A 2D slab of CuB₂C₈N₈ was studied in DFT (LDA), where its electron affinity equals 8.10 eV.
Within DFT (r2SCAN), O-site P in pyrite-type PbO<sub>2</sub> (1 out of 16) is found to have a substitution energy E<sub>sub</sub> of 1.94 eV.
Within DFT (PBEsol), I-site Te in CsRbBrI in P4/mmm, No. 123 (25% Te doping) is found to have a calculated widest gap in the density of states around E<sub>F</sub> of 2.914 eV and a calculated HOMO-LUMO gap of 0.000 eV.
YB in Cmcm was studied in HISS, where its calculated band gap equals 0.00 eV.
The (11-20) surface of In5N2As2Sb in R3m (6.0 Å film) was studied in DFT (r2SCAN), where its average nearest-neighbor distance ⟨d<sub>NN</sub>⟩ equals 2.349 Å, its z<sub>max</sub> − z<sub>min</sub> of the slab's atomic positions equals 5.321 Å and its minimum distance between any two atoms equals 2.081 Å.
The (010) surface of ZrO2 in C2/m (7.4 Å film) was studied in r2SCAN+D3(BJ)-ATM, where its ionization potential equals 6.44 eV.
Within TASK, MgHfTiO<sub>5</sub> in Cmc2<sub>1</sub>, No. 36 is found to have a strong-absorption onset (α = 10 μm⁻¹) of 4.636 eV, a spectral reflectance at 589 nm of 10.69 %, a n(589 nm) of 1.971, a 589 nm extinction coefficient of 0.000, a n(193 nm) of 1.971 and a 193 nm extinction coefficient of 0.466.
Within DFT (PBEsol), a neutral O interstitial defect in SrPbSe<sub>2</sub> in R-3m, No. 166 (28-atom supercell, referenced to the pure elements) is found to have a defect formation enthalpy ΔH<sub>f</sub> of -1.07 eV.
Within hybrid DFT (HSE06), a (110)-oriented surface of SrMg<sub>4</sub> in I4/m, No. 87 (film 10.2 angstroms in thickness) (remark: doubtful: it includes the strain energy of another functional's geometry) is found to have a surface energy γ of 0.65 J m-2.
Within r2SCAN+rVV10, Ti-site Pb in Ruddlesden-Popper Sr<sub>2</sub>TiO<sub>4</sub> (1 out of 5) is found to have a calculated widest gap in the density of states around E<sub>F</sub> of 2.928 eV and a calculated HOMO-LUMO gap of 2.928 eV. When undoped Sr2TiO4 (Ruddlesden-Popper n=1 layered perovskite, tetragonal, I4/mmm) is measured, the band gap is 3.33 eV (powder, UV-Vis diffuse reflectance).
Within SevenNet-0+D3(BJ) (machine-learned potential), a 2D sheet of TlAu<sub>3</sub>O<sub>6</sub> in C2/m, No. 12 (1-layer-thick film) is found to have an E<sub>form</sub> of -0.13 eV per atom.
A (110)-oriented surface of Y<sub>2</sub>InN in Cmcm, No. 63 (film 10.3 angstroms in thickness) was studied in DFT (r2SCAN), where its average nearest-neighbor distance ⟨d<sub>NN</sub>⟩ equals 2.453 Å, its z<sub>max</sub> − z<sub>min</sub> of the slab's atomic positions equals 9.229 Å and its minimum distance between any two atoms equals 2.185 Å.